DFT results

SiC (P3m1), uniaxially strained by +1.5% along [11-20]
functional: hybrid DFT (HSE06)
remark: without LO-TO splitting
highest-frequency Γ mode without LO–TO splitting: 953 1/cm
experiment: unstrained SiC (3-layer polytype, F-43m): highest zone-centre phonon 795 cm⁻¹ (Raman)

ordered InP0.8Sb0.2 (R3m)
functional: DFT (PBEsol)
remark: without LO-TO splitting
highest-frequency Γ mode without LO–TO splitting: 318 1/cm

Sn2La4Ca2AsN (I4/mmm)
functional: SevenNet-l3i5 (machine-learned potential)
remark: without LO-TO splitting
highest-frequency Γ mode without LO–TO splitting: 380 1/cm

Au2Ta (P6/mmm)
functional: PBEsol+SOC
remark: without LO-TO splitting
highest-frequency Γ mode without LO–TO splitting: 182 1/cm

Cu2AgKBr4 (I222)
functional: DFT (r2SCAN)
remark: without LO-TO splitting
highest-frequency Γ mode without LO–TO splitting: 294 1/cm

CuCa (Cmcm)
functional: hybrid DFT (HSE06)
remark: without LO-TO splitting
highest-frequency Γ mode without LO–TO splitting: 190 1/cm

HOF (P2_12_12_1), P = 2 GPa
functional: rVV10
remark: without LO-TO splitting
highest-frequency Γ mode without LO–TO splitting: 3231 1/cm

Ca3PdAg2 (P4/mmm)
functional: PET-MAD-S 1.6 (machine-learned potential)
remark: without LO-TO splitting
highest-frequency Γ mode without LO–TO splitting: 209 1/cm

MgSnO2 (I4mm), -0.5% biaxial strain in the (100) plane
functional: HSE06+D3
remark: without LO-TO splitting
highest-frequency Γ mode without LO–TO splitting: 595 1/cm

ottemannite (Sn2S3), +1.5% strain along the [010] axis, no transverse cell relaxation
functional: DFT (PBEsol)
remark: without LO-TO splitting
highest-frequency Γ mode without LO–TO splitting: 307 1/cm

tetragonal perovskite RuSrO3 (I4/mcm), +1% biaxial strain parallel to (110), zero out-of-plane strain
functional: PET-OMat-S (machine-learned potential)
remark: without LO-TO splitting
highest-frequency Γ mode without LO–TO splitting: 601 1/cm

AlB2 (P6/mmm), +1.2% uniaxial strain along [11-20]
functional: SG4
remark: without LO-TO splitting
highest-frequency Γ mode without LO–TO splitting: 985 1/cm
experiment: unstrained AlB2 (hexagonal AlB2-type, P6/mmm): highest zone-centre phonon 980 cm⁻¹ (Raman scattering)

H2HgNCl (Pmma), uniaxially strained by +0.5% along [010]
functional: rVV10
remark: without LO-TO splitting
highest-frequency Γ mode without LO–TO splitting: 3236 1/cm

MoLi3O3F3 (R3), P = 6 GPa
functional: DFT (r2SCAN)
remark: without LO-TO splitting
highest-frequency Γ mode without LO–TO splitting: 958 1/cm

NiHfSi (P4/nmm)
functional: HISS
remark: without LO-TO splitting
highest-frequency Γ mode without LO–TO splitting: 390 1/cm

ordered Hg0.75Zn0.25Se0.25Te0.75 (Pmm2)
functional: Stillinger-Weber (force field)
remark: without LO-TO splitting
highest-frequency Γ mode without LO–TO splitting: 260 1/cm

LaSBr (P4/nmm)
functional: rVV10
remark: without LO-TO splitting
highest-frequency Γ mode without LO–TO splitting: 253 1/cm

MoP2 (C2/m)
functional: DFT (r2SCAN)
remark: without LO-TO splitting
highest-frequency Γ mode without LO–TO splitting: 466 1/cm

Cu3Si2 (R-3m), shear strain of +1.12% between the [0001] and [1-100] directions
functional: PET-OMAD-S (machine-learned potential)
remark: without LO-TO splitting
highest-frequency Γ mode without LO–TO splitting: 337 1/cm

VGaCo2 (P4/mmm)
functional: SevenNet-l3i5 (machine-learned potential)
remark: without LO-TO splitting
highest-frequency Γ mode without LO–TO splitting: 261 1/cm

ordered Sr0.5Ca0.5Al (Amm2)
functional: DFT (PBEsol)
remark: without LO-TO splitting
highest-frequency Γ mode without LO–TO splitting: 304 1/cm

Ga5InAs6 (P31m), +3% strain along the [11-20] axis, no transverse cell relaxation
functional: hybrid DFT (HSE06)
remark: without LO-TO splitting
highest-frequency Γ mode without LO–TO splitting: 260 1/cm

TlSbTeO6 (P312), +2% biaxial strain in the (0001) plane
functional: DFT (PBEsol)
remark: without LO-TO splitting
highest-frequency Γ mode without LO–TO splitting: 627 1/cm

Hg4SSe2Te (Pmm2), on the lattice of Cd4SSe2Te
functional: Stillinger-Weber (force field)
remark: without LO-TO splitting
highest-frequency Γ mode without LO–TO splitting: 335 1/cm